Calculated properties

We ran GGA-PBEsol on ordered ZnTe0.75S0.25 [P-43m, No. 215] and found that its highest Γ-point phonon frequency of the simulation cell is 261.1 cm⁻¹. We ran PBEsol+D3(BJ) on the ZnSiN2(11-20) surface [R3m, No. 160] (7.7 Å film) (remark: doubtful: it includes the strain energy of another functional's geometry) and found that its E_surf is 1.87 J/m². We ran LAK on ordered MgGe0.5Si0.5N2 [Pc, No. 7] and found that its calculated band-gap energy is 4.43 eV. When the ordered Sc0.5In0.5N(010) surface [Cmmm, No. 65] (11.5 Å film) is calculated with GGA-PBE, the electron affinity is 3.64 eV. When WMoSe4 [P-6m2] is calculated with GGA-PBE, the calculated largest energy gap near the Fermi level is 0.787 eV and the calculated electronic gap between occupied and empty levels is 0.787 eV. Experiment gives Mo0.5W0.5Se2 (monolayer, P63/mmc) an optical gap of 1.65 eV (monolayer, 12 K, photoluminescence). We ran GGA-PBE on the RuFe2(001) surface [Fmmm, No. 69] (6.2 Å film) and found that its work function is 4.66 eV. When the (0001) surface plane of low quartz (SiO2) (10.9 Å film) is calculated with GGA-PBEsol, the electron affinity is 4.71 eV. When SiO2 (amorphous) is measured, the electron affinity is 0.9 eV (300 K, approximate). When a Ti dopant on a Ga site (Ti_{Ga}) in ordered YGa0.5Al0.5N2 [P2/m, No. 10] (1 in 4) is calculated with GGA-PBE (remark: doubtful: it includes the strain energy of another functional's geometry), the substitution energy is -3.07 eV. We ran GGA-PBE on the (110) surface of CdO [F-43m] (5.4 Å film) and found that its ionization energy is 5.49 eV. When Ta2VC3 [C2/m, No. 12] is calculated with GGA-PBEsol, the electronic density of states near the Fermi level (within about 0.4 eV) is 0.443 states/eV per atom. We ran HSE on the ordered Cs0.5Rb0.5Cl0.5I0.5(11-20) surface [R3m, No. 160] (7.7 Å film) and found that its ionization energy is 5.76 eV. We ran GGA-PBEsol on the Ga2NAs(11-20) surface [R3m, No. 160] (7.2 Å film) and found that its ionization energy is 4.92 eV. We ran GGA-PBEsol on a neutral Si vacancy in beta-Si3N4 [P63/m] (28-atom cell, Si-rich) and found that its energy of formation is 11.91 eV. When an ultrathin sheet of PtAsBr [P3m1, No. 156] (1 layer) is calculated with PBE+D3(BJ), the formation enthalpy is -0.23 eV atom⁻¹. When rhombohedral YOF is calculated with PET-OMAD-S (machine-learned potential), the mean atomic volume is 12.9 Å³/atom. Experimentally, it has a volume of 13.10 Å³/atom (diffraction). We ran PBEsol+U on the CoNbO4(100) surface [C2/m, No. 12] (17.3 Å film) (remark: doubtful: the cells may differ in a second way, such as a distortion that only some of them made, so their differences needn't come from the stated change) and found that its calculated min. direct gap is 1.434 eV. When the ordered In0.8Ga0.2As(100) surface [Imm2, No. 44] (4.3 Å film) is calculated with GGA-PBE, the calculated min. direct gap is 1.602 eV. When In0.8Ga0.2As (alloy, zinc blende, F-43m) is measured, the band gap is 0.56 eV (film, 77 K, photoluminescence). We ran r²SCAN on Ti2AlC MAX phase [P63/mmc] and found that its electronic density of states near the Fermi level (within about 0.4 eV) is 0.364 states/eV per atom. When neutral antisite S on the Se sublattice (S_{Se}) (site 7 of 7) in ordered W0.75Mo0.25S0.25Se1.75 [P3m1, No. 156] (36-atom cell, from the pure elements) is calculated with rev-vdW-DF2 (remark: doubtful: it includes the strain energy of another functional's geometry), the energy of formation is -0.70 eV. We ran GGA-PBEsol on HgMnO3 [Pm-3m] and found that its maximum local spin moment is 2.508 μB. When the CoNiGe2(010) surface [Pmc2_1, No. 26] (11.9 Å film) is calculated with GGA-PBEsol (remark: doubtful: it includes the strain energy of another functional's geometry), the E_surf is 1.99 J/m². When KYS2 [R-3m, No. 166] is calculated with revPBE, the calculated min. direct gap is 3.122 eV. When MgIn [R-3m, No. 166] is calculated with GGA-PBE, the electronic density of states near the Fermi level (within about 0.4 eV) is 0.393 states/eV per atom. We ran MACE-MPA-0 (machine-learned potential) on the YNi2Ge2(100) surface [I4/mmm, No. 139] (6.1 Å film) and found that its E_surf is 1.40 J/m².